First-principles data

FeIr$_3$ (space group #194)
functional: DFT (PBEsol)
remark: not the ground state
DOS spin polarization near E$_F$: 43.99 %
highest spin magnetic moment among all atomic sites: 2.318 Bohr magnetons

MgCu2SiSe4 (space group Pmn21), +1% uniaxial strain along [010], other dimensions held
functional: BEEF-vdW
calculated smallest direct gap: 1.003 eV

Ga$_4$P$_3$Bi (space group #121)
functional: PET-OMat-S (machine-learned potential)
bulk elastic modulus: 60 GPa

RhCo$_6$Pt (space group #187)
functional: vdW-DF2
mean atomic volume: 13.0 Å^3/atom

Sc$_2$TiZnN (space group #123), uniaxially strained by -4.5% along [001]
functional: PET-OMat-S (machine-learned potential)
mean atomic volume: 15.7 Å^3/atom

CdHg$_2$Te$_3$ (space group #22)
functional: r2SCAN meta-GGA
remark: doubtful: the k-mesh, or the interpolation on it, may be too coarse
a-axis lattice constant: 3.313 Å
length of lattice vector b: 8.203 Å
lattice constant c: 24.81 Å

MoCu$_2$ (space group #139)
functional: RPA@r2SCAN
E$_f$: 0.21 eV per atom

Co$_2$CuPtPd$_2$Si$_6$ (space group #6)
functional: r2SCAN meta-GGA
remark: doubtful: the cells may differ in a second way, such as a distortion that only some of them made, so their differences needn't come from the stated change
E$_f$: -0.26 eV per atom

Ni$_3$Ir$_4$ (space group #139)
functional: r2SCAN meta-GGA
mean atomic volume: 12.7 Å^3/atom

Fe$_5$Pt$_4$Ni (space group #123), uniaxially strained by +0.75% along [001]
functional: r2SCAN meta-GGA
remark: doubtful
energy relative to the unstrained structure: 0.435 meV atom⁻¹

La$_4$Pd$_3$Rh (space group #2)
functional: rMS-RPBEl
near-Fermi-level density of states (DOS, window half-width ≈ 0.4 eV): 0.692 states/eV per atom

Sc$_4$SSe$_5$ (space group #12)
functional: r2SCAN meta-GGA
a-axis lattice constant: 16.63 Å
length of lattice vector b: 3.822 Å
lattice constant c: 7.743 Å
crystallographic density D$_x$: 4.221 g/cm^3
average nearest-neighbor distance: 2.633 Å
lattice parameter β (conventional cell): 104.1 deg

Mg2TiO4 (space group Imma), -2.4% biaxial strain in the (010) plane
functional: r2SCAN0
calculated bandgap energy: 6.16 eV

CrPt (space group #51), (001)-plane biaxial strain: -2%
functional: r2SCAN meta-GGA
calculated bandgap energy: 0.00 eV

NbS$_2$ (space group #205)
functional: GFN1-xTB (tight binding)
remark: doubtful: this method may have relaxed the cell to another structure than the given one
bulk elastic modulus: 76 GPa
experiment: NbS2 (3-layer polytype, R3m): bulk modulus 57 GPa (powder X-ray diffraction in a diamond anvil cell to 14 GPa)

CoNiCu (space group #156), under 12 GPa pressure
functional: DFT (PBEsol)
orbital moment of the most magnetic element: 0.059 Bohr magnetons

VMo$_4$S$_4$Se$_6$ (space group #156)
functional: rev-vdW-DF2
crystallographic density D$_x$: 6.011 g/cm^3
average nearest-neighbor distance: 2.481 Å
a-axis lattice constant: 3.240 Å
lattice constant c: 31.50 Å
mean distance between the molybdenum site and the 6 closest atoms: 2.524 Å

FeCoNi$_6$ (space group #123)
functional: DFT-LDA
mean atomic volume: 10.1 Å^3/atom

Sr2AlBiO6 (space group I4/m)
functional: WC
calculated bandgap energy: 0.89 eV

L12 Pt$_3$Ag (space group #221)
functional: SCAN
remark: doubtful: it includes the strain energy of another functional's geometry
E$_f$: 0.01 eV per atom

HfCuGa2 (space group Cmcm)
functional: r2SCAN+rVV10
calculated bandgap energy: 0.00 eV

Sc5RhPd4 (space group P4/mmm)
functional: MACE-MPA-0 (machine-learned potential)
remark: without LO-TO splitting
maximum zone-center phonon frequency (no LO-TO splitting): 227 1/cm

HfTi$_2$Cr$_2$N$_5$ (space group #160), R3m chemical order, 20% hetero-pairs
functional: HSE06 hybrid DFT
calculated bandgap energy: 0.00 eV

La$_2$CoCrO$_6$ (space group #148)
functional: vdW-DF-C09
remark: doubtful: it includes the strain energy of another functional's geometry
E$_f$: -2.84 eV per atom